[HSE06 hybrid DFT] CaMgSn (space group P4/nmm, No. 129): calculated energy band gap = 0.15 eV
[HSE06 hybrid DFT] Rb2InWF6 (space group Fm-3m, No. 225): calculated energy band gap = 3.14 eV
[HSE06 hybrid DFT] CdMn2SnCl8 (space group P2/m, No. 10): calculated energy band gap = 3.67 eV
[GW (G0W0@r2SCAN)] MgTa2O6 (space group P42/mnm): calculated energy band gap = 4.80 eV; vs expt.: band gap 4.28 eV (absorption edge in optical transmission)
[HSE06 hybrid DFT] C21H16O3 (space group P21): calculated energy band gap = 3.52 eV
[HSE06 hybrid DFT] C15 EuRh2: calculated energy band gap = 0.00 eV
[HSE06 hybrid DFT] CePdSn (space group P-62m, No. 189): calculated energy band gap = 0.00 eV
[HSE06 hybrid DFT] MnGeF4 (space group C2/c, No. 15): calculated energy band gap = 4.33 eV
[r2SCAN+rVV10] Ba4Rh2AgZn (space group P-6m2): calculated energy band gap = 0.00 eV
[HSE06 hybrid DFT] RhSbTe (space group Pca2_1, No. 29): calculated energy band gap = 0.65 eV
[HSE06 hybrid DFT] Rb2HfBrCl5 (space group I4mm): calculated energy band gap = 4.90 eV
[r2SCAN meta-GGA] Y3Sc3In2 (space group Pmmm, No. 47): calculated energy band gap = 0.00 eV
[HSE06 hybrid DFT] C13H7Cl3O2 (space group P-1, No. 2): calculated energy band gap = 4.25 eV
[HSE06 hybrid DFT] SrY2Se4 (space group Cmcm, No. 63): calculated energy band gap = 1.77 eV
[r2SCAN meta-GGA] Sc3NiGa3 (space group C2/m): calculated energy band gap = 0.00 eV
[r2SCAN meta-GGA] SrGaCmO4 (space group I4mm, No. 107): calculated energy band gap = 3.66 eV